Simulation summary

Ti2InC [P63/mmc] was studied in BEEF-vdW, where its formation energy equals -0.6 eV/atom.
Within HSE, wurtzite beryllia [P63mc, No. 186] is found to have a lattice constant a of 2.690 Å and a lattice constant c of 4.368 Å. Experiment gives it a = 2.698, c = 4.38 Å (hexagonal).
Within r2SCAN+D4, Gd5Si3 [P63/mcm, No. 193] is found to have a spin moment of Gd of 7.32 μB.
Within GGA-PBE, wurtzite cadmium selenide [P63mc, No. 186] is found to have a highest phonon at Γ with LO-TO splitting of 190 cm⁻¹. As measured, it has a zone-centre LO phonon of 213.9 cm⁻¹ (wurtzite, E1, Raman).
pyrochlore yttrium dititanate was studied in PBE0, where its isotropic shear modulus equals 113 GPa, its isotropic Young's modulus equals 288 GPa, its isotropic Poisson's ratio equals 0.269, its elastic constant C11 equals 372 GPa, its elastic constant C12 equals 126 GPa and its elastic constant C13 equals 126 GPa. In experiments on Y2Ti2O7 (Fd-3m), the C11 is 329.5 GPa (single crystal, resonant ultrasound spectroscopy).
Within GGA-PBE, claudetite (diarsenic trioxide) is found to have a lattice constant b of 14.273 Å, a lattice constant c of 7.118 Å and a cell angle β of 126.93 degrees. Experimentally, it has b = 12.99 Å (X-ray diffraction, on the paper's own axes).
MnIrSn [F-43m, No. 216] was studied in r2SCANh, where its volume equals 19 Å³/atom. Experiment gives it a volume of 19.69 Å³/atom (diffraction).
Within PET-OMAD, harmonic, on a structure that the potential relaxed and DFT didn't, potassium triniobate [Cmcm, No. 63] (remark: without LO-TO splitting) is found to have a highest zone-center phonon frequency of 954 cm-1.
alpha-Zr [P63/mmc] was studied in r2SCAN+rVV10, where its longitudinal speed of sound equals 4.83 km/s, its transverse speed of sound equals 2.52 km/s and its Debye temperature equals 293 K. Measurements on it find a longitudinal speed of sound of 4650 m/s (hexagonal, 298 K), a transverse speed of sound of 2.3 km/s and a Debye temperature of 290 K (calorimetric, low-temperature limit).
Within revPBE+D3, rhombohedral praseodymium aluminate is found to have a bulk modulus of 190 GPa.
Zn3P2S8 [P-4n2] was studied in RPBE, where its formation energy equals -0.4 eV/atom.
Within r2SCAN0, Bi3O4Cl [C2/c, No. 15] (on the r2SCAN structure) is found to have a calculated least direct gap of 4.64 eV.